DFT results

Calculations on the Co-Ni-Al compound CoNi2Al8 [P-1, #2] with BEEF-vdW yield a volume of 15.2 Å³/atom. Calculations on La2AgAuSn4 [Amm2] with hybrid DFT (HSE06) yield a volume of 25.8 Å³/atom. With DFT (PBEsol), we obtain for the Ni-Pt-Bi compound NiPtBi3 [P2_1/m, #11] (at 6 gigapascals) a density of states within about 0.2 eV of the Fermi level of 0.447 states/eV per atom. With DFT (r2SCAN), we obtain for In5BN5As [Cm, #8] a mean distance from the As site to its 4 nearest neighbours of 2.677 Å. With DFT (PBEsol), we obtain for the V-W compound V3W2 [R-3m, #166] a density of states within about 0.2 eV of the Fermi level of 1.059 states/eV per atom. Calculations on the Ni-Sn compound Ni8Sn3 [C2/m, #12] with DFT (PBEsol) (remark: without LO-TO splitting) yield a top optical phonon of 258 cm-1. Calculations on sodium aluminum fluoride (Na3AlF6) [I4/mmm, #139] (at 20 gigapascals) with MACE-MPA-0 (machine-learned potential) yield a volume of 11.4 Å³/atom. In the lab, Na3AlF6 (P21/c) at ambient pressure shows a volume of 11.72 Å³/atom (diffraction). With HSE06+D3(BJ), we obtain for W2NbS5Te [P3m1, #156] an elastic constant C33 of 89.96 GPa, an elastic constant C44 of 27.08 GPa and a Poisson's ratio (Hill average) of 0.211. With DFT (r2SCAN), we obtain for V5Co6Si (vanadium cobalt silicide) [Cmmm, #65] a density of states within about 0.4 eV of the Fermi level of 0.571 states/eV per atom, a spin polarisation near the Fermi level of 83.71 % and a largest spin moment on one atom of 1.397 μB. Calculations on AuCuIn2Si4 [P3m1] with DFT-LDA (remark: doubtful: it includes the strain energy of another functional's geometry) yield an energy of formation of 0.26 eV/atom. With vdW-DF, we obtain for AgAu5In4Sb4 (silver gold indium antimonide) [P-1, #2] (+1.5% equibiaxial strain in (100)) a density of states within about 0.4 eV of the Fermi level of 0.385 states/eV per atom. Calculations on the V-Al compound V2Al [I4/mmm, #139] with DFT-LDA yield a density of states within about 0.2 eV of the Fermi level of 0.930 states/eV per atom and a mean Fermi velocity of 2.765 10⁵ m/s. Calculations on the Co-Al compound Co7Al [Fm-3m, #225] with v2-sregTM yield a density of states within about 0.2 eV of the Fermi level of 0.676 states/eV per atom, a spin polarisation near the Fermi level of -40.10 % and a largest spin moment on one atom of 1.650 μB. Calculations on SnHfMoS6 (tin hafnium molybdenum sulfide) [P3m1, #156] (at 2 gigapascals) with hybrid DFT (HSE06) yield a computed band gap of 0.00 eV. Calculations on the Lu-Zn-Ni compound Lu2ZnNi2 [Immm, #71] (-4.5% axial strain along [100] at fixed cross-section) with DFT (r2SCAN) yield a mean distance to the nearest neighbour of 2.543 Å, a shortest distance from Lu to its first shell of neighbours of 2.745 Å and a longest distance from Lu to its first shell of neighbours of 3.371 Å. Calculations on C5H7Br2N5 [Pnma, #62] with HSE06+D3 yield a volume of 11.8 Å³/atom.